{"compound": "AlInO3", "space_group": "P6_3/mmc", "method": "r²SCAN", "equilibrium crystal shape (ECS) elongation": 1.7, "equilibrium morphology flatness": 1, "area fraction of the dominant facet family in the Wulff shape [%]": 46, "mean specific surface energy of the Wulff polyhedron [J m-2]": 1.378, "formation energy of a 5 nm nanoparticle [eV atom⁻¹]": -2.423, "equilibrium crystal shape (ECS) sphericity Ψ": 0.90}
{"compound": "Ga3MgSc5(10-10) surface", "space_group": "P6_3/mcm", "method": "r²SCAN", "surface energy per unit area [J m-2]": 1.29}
{"compound": "CrB2 (chromium diboride)", "space_group": "R-3m", "method": "r²SCAN", "remark": "the magnetic order is undecided", "highest magnetic moment on any atom [μB]": 0.27, "J_s [T]": 0.00, "unsigned degree of spin polarisation at E_F [%]": 0.00, "energy gain of the FM state over the most stable alternative spin configuration [meV per magnetic atom]": -1, "experimental value": "CrB2 (hexagonal C32 (AlB2-type), P6/mmm): ordered moment 0.5 μB (single crystal, for Cr, neutron scattering)"}
{"compound": "K2GeAs2", "space_group": "Ibam", "method": "HSE06+D3", "volume per atom [Å³/atom]": 28.8, "experimental value": "volume 30.58 Å³/atom (diffraction)"}
{"compound": "CdSiP2 (cadmium silicon diphosphide)", "space_group": "I-42d", "method": "a search for surface states (r2SCAN)", "remark": "may differ on a face or cut of like energy", "calculated extent of unoccupied surface states into the band gap [eV]": 0.35, "calculated intrusion of filled surface bands into the bulk gap [eV]": 0.00, "calculated combined extension of occupied and unoccupied surface states into the gap [eV]": 0.35}
{"compound": "Al8Cu(3 0 1) surface", "space_group": "I4/mmm", "method": "r²SCAN", "surface energy per unit area [J m-2]": 0.95}
{"compound": "cubic cadmium(II) selenide", "space_group": "F-43m", "method": "HSE", "calculated minimum direct band gap [eV]": 1.49, "calculated band gap including spin-orbit coupling [eV]": 1.35, "experimental value": "band gap 1.7 eV (sphalerite, 300 K, direct)"}
{"compound": "PdGa6", "space_group": "Cmcm", "method": "r²SCAN", "G [GPa]": 12, "Young's modulus E [GPa]": 33}
{"compound": "BaGe2P2", "space_group": "P42mc", "method": "r²SCAN", "donor level depth E_C − E_D (hydrogenic model) [meV]": 14.5, "donor Bohr radius [Å]": 27.0, "effective static dielectric constant seen by a point charge": 18.4}
{"compound": "Ga2CaP2", "space_group": "P6_3/mmc", "method": "HSE", "magnetic moment per atom [μ_B/atom]": 0.00}
{"compound": "ScBiS3", "space_group": "Pnma", "method": "r2SCAN+rVV10, without spin-orbit coupling, over all directions", "electron band mass [mₑ]": 0.42}
{"compound": "NbCa2O4", "space_group": "Pbca", "system": "no spin", "method": "r2SCAN+rVV10", "volume per atom [Å³/atom]": 13.2}
{"compound": "Cr2PtO8", "space_group": "C2/m", "method": "r2SCAN+rVV10", "E_f [eV atom⁻¹]": -1.39}
{"compound": "AgY4Se3", "space_group": "R-3m", "system": "elements: metals", "method": "r2SCAN+rVV10", "remark": "another defect is cheaper", "E_form of the lowest-energy stoichiometric antisite pair [eV]": 3.98}
{"compound": "Cu3In2GaSe6", "space_group": "C2", "system": "Au on Cu's site", "method": "the study of a defect (r2SCAN, against HSE06's band edges)", "ΔH_f of the defect at E_F = E_VBM + E_g/2 in its most favorable growth limit [eV]": 0.42}
{"compound": "GdInO3", "space_group": "P63cm", "method": "r2SCANh", "E_f [eV atom⁻¹]": -2.80}
{"compound": "Sc5GeTe4", "space_group": "R-3m", "system": "(01-15) surface", "method": "r2SCAN+rVV10", "surface energy per unit area [J m-2]": 1.02}
{"compound": "BiY3S6", "space_group": "P2_1/m", "method": "r2SCAN+rVV10, without spin-orbit coupling, over all directions", "electron band mass [mₑ]": 0.81}
{"compound": "MnNi2Ge", "space_group": "I4/mmm", "method": "r²SCAN", "bulk modulus B_0 [GPa]": 166}
{"compound": "m-hafnium(IV) oxide", "method": "r²SCAN", "equilibrium crystal shape (ECS) elongation": 1.05, "equilibrium morphology flatness": 1.12, "area fraction of the dominant facet family in the Wulff shape [%]": 48, "mean specific surface energy of the Wulff polyhedron [J m-2]": 1.40, "formation energy of a 5 nm nanoparticle [eV atom⁻¹]": -3.666, "equilibrium crystal shape (ECS) sphericity Ψ": 0.893}
{"compound": "Sc5SbTe4", "space_group": "I4/m", "method": "r2SCAN+rVV10", "mass per unit volume [g/cm^3]": 5.65, "energy relative to competing phases [meV per atom]": 53, "E_coh [eV atom⁻¹]": 4.67, "total density of states (TDOS) at E_F [per eV per atom]": 0.68}
{"compound": "InCa2N", "space_group": "Cmcm", "method": "r2SCAN+rVV10", "E_f [eV atom⁻¹]": -0.87}
{"compound": "rock-salt gallium monotelluride(3 1 1) surface", "method": "r2SCAN+rVV10", "surface energy per unit area [J m-2]": 0.51}
{"compound": "Mn4Sr7O15", "space_group": "P2_1/c", "method": "r2SCAN+U+rVV10", "volume per atom [Å³/atom]": 12.9}